MoCu₂Na₂O₆ [C2, monoclinic] was studied in DFT-PBEsol, where its max. atomic spin moment ms equals 0.524 Bohr magnetons. Within DFT-HSE06, a 2D slab of Fe₂PCl is found to have a max. atomic spin moment ms of 2.961 Bohr magnetons. Within DFT-r2SCAN, V₂TiRbO₇ [P2/c, monoclinic] is found to have a max. atomic spin moment ms of 0.530 Bohr magnetons. Within PBE+U, FeScLi₂F₇ [Imma, orthorhombic] is found to have a max. atomic spin moment ms of 3.780 Bohr magnetons. CdI2-type CoBr₂ was studied in DFT-HSE06, where its max. atomic spin moment ms equals 2.685 Bohr magnetons. Measurements on CoBr2 (P-3m1) find an ordered moment of 2.8 μB (for Co, neutron diffraction). Within DFT-PBE, ZnNiBa₄ [F4̄3m, cubic] is found to have a max. atomic spin moment ms of 0.010 Bohr magnetons. AgFe₃Mn₄O₁₂ [Im3̄, cubic] was studied in PBE+U, where its max. atomic spin moment ms equals 4.250 Bohr magnetons. Mn₃Tl₂O₇ [P1̄, triclinic] was studied in DFT-r2SCAN, where its max. atomic spin moment ms equals 2.940 Bohr magnetons. Mn₂SrAs₂ [P3̄m1, trigonal] (+1.6% biaxial strain in the (0001) plane) was studied in DFT-PBEsol, where its max. atomic spin moment ms equals 3.730 Bohr magnetons. In the lab, unstrained Mn2SrAs2 (trigonal CaAl2Si2-type, P-3m1) shows an ordered moment of 3.6 μB (for Mn, neutron diffraction). Ti₂VHfO₈ [Cmm2, orthorhombic] was studied in DFT-PBE, where its max. atomic spin moment ms equals 0.718 Bohr magnetons. Ni₂Tl₂O₃F₂ [C2/m, monoclinic] was studied in PBE+U, where its max. atomic spin moment ms equals 1.760 Bohr magnetons. BaMn3SnO9 [P-6c2] was studied in DFT-r2SCAN, where its max. atomic spin moment ms equals 2.880 Bohr magnetons. Within DFT-PBE, CrZrNbN₃ [I4mm, tetragonal] (-0.5% biaxial strain in the (001) plane) (remark: doubtful: differences from other cells or methods may come from unequal k-meshes, smearings or other settings) is found to have a max. atomic spin moment ms of 2.152 Bohr magnetons. Co₉GdGe₂ [I4₁/amd, tetragonal] was studied in PBE+U, where its max. atomic spin moment ms equals 7.000 Bohr magnetons. V11MnB6C2 [P2/m] was studied in DFT-PBE, where its max. atomic spin moment ms equals 0.000 Bohr magnetons. Within DFT-PBE, YW2Fe10 [Immm] is found to have a max. atomic spin moment ms of 2.480 Bohr magnetons.